Formula & Symmetry & Case & Theory & Result & measured \\
\hline
Ni$_4$GeSi$_3$ & Pm, no. 6 & under an applied pressure of 16 GPa & r2SCAN meta-GGA & total density of states (TDOS) at E$_F$ 0.233 states/eV per atom & - \\
SnSiO4 & P-421m & -0.75% biaxial strain in the (001) plane & DFT (PBE) & calculated band gap 1.79 eV & - \\
NaAgZnO$_2$ & I4mm, no. 107 & under an applied pressure of 7.5 GPa & RPBE & density of states N(E) averaged over approximately E$_F$ ± 0.2 eV 0.110 states/eV per atom & - \\
MgSr$_2$TeO$_6$ & P4/mmm, no. 123 & P4/mmm ordering, 33% unlike pairs & r2SCAN meta-GGA & density ρ 5.429 g/cm^3; average nearest-neighbor distance ⟨d$_{NN}$⟩ 2.056 Å & - \\
In$_3$AlN$_4$ & C2/m, no. 12 & uniaxial strain ∥ [001]: +2%, transverse dimensions constant & DFT (PBEsol) & average nearest-neighbor distance ⟨d$_{NN}$⟩ 2.176 Å; smallest first-neighbour distance of aluminum 2.090 Å; distance from aluminum to the furthest atom in its first coordination sphere 2.276 Å & - \\
NbAs (niobium arsenide) & I4$_1$md, no. 109 & - & DFT (PBE) & lowest zone-center optical phonon frequency (negative if imaginary) 141.3 1/cm & - \\
SnGeO4 & Cmmm & +3% uniaxial strain along [001] & HSEsol & calculated E$_g$ (direct) 2.516 eV & - \\
Ni (nickel) & - & - & MACE-MPA-0 (machine-learned potential) & volume per atom 10.9 A^3/atom & volume 10.94 Å³/atom (293 K, diffraction) \\
Ca$_2$ZrHfO$_6$ & Fm$\bar{3}$m, no. 225 & - & r2SCAN meta-GGA & volume per atom 13.7 A^3/atom & - \\
GaS (gallium(II) sulfide) & - & two-dimensional crystal & HSE06@PBE & conduction band minimum below the vacuum level 3.50 eV & - \\
ScZnAlO$_4$ & R3m, no. 160 & (0001)-plane biaxial strain: -2% & MACE-MPA-0 (machine-learned potential) & volume per atom 10.9 A^3/atom & - \\
marcasite-type RuAs2 & Pnnm & +1.5% uniaxial strain along [010] & DFT (PBEsol) & harmonic mean of the directional hole effective masses 0.277 m_e; strain energy per atom 4.031 meV atom⁻¹; tension-positive uniaxial stress 5.236 GPa & - \\
CrMnP$_2$ & P$\bar{3}$m1, no. 164 & - & DFT (PBE) & density ρ 5.654 g/cm^3; average nearest-neighbor distance ⟨d$_{NN}$⟩ 2.314 Å; cell length a 3.144 Å; unit-cell edge length c 5.793 Å; average distance from the P site to its 6 nearest neighbors 2.322 Å & - \\
Ag$_2$HOI & Pnma, no. 62 & - & PBE+D3(BJ) & electron effective mass 0.29 m_e & - \\
CSi$_5$ & P3m1, no. 156 & - & DFT (PBEsol) & C$_{33}$ 266.3 GPa; C$_{44}$ 55.32 GPa & - \\
AlTaO$_4$ (aluminum tantalate) & Cmmm, no. 65 & - & r2SCAN meta-GGA & calculated E$_g$ (direct) 2.344 eV & - \\